Task: estimate the GFN1-xTB (tight binding) result for B3N2P (Imm2).
Answer: longitudinal speed of sound in a polycrystal 13.35 km/s, transverse speed of sound in a polycrystal 8.418 km/s and elastic Debye temperature 1392 K

Task: estimate the SCAN result for L12 Pt3Sn.
Answer: formation energy -0.38 eV per atom
In experiments on Pt3Sn (Pm-3m), the formation enthalpy is -200.8 kJ/mol (298 K, direct calorimetry).

Q: What does DFT-r2SCAN give for clausthalite (lead selenide)?
A: The hole mass (harmonic mean over directions) is 0.129 m_e.
Measurements on it find a hole mass of 0.34 m_e (weighted average).

Task: estimate the DFT-PBE result for CMoW (R3m).
Answer: density of states within about 0.2 eV of the Fermi level 0.498 states/eV per atom and mean Fermi velocity 5.709 10⁵ m/s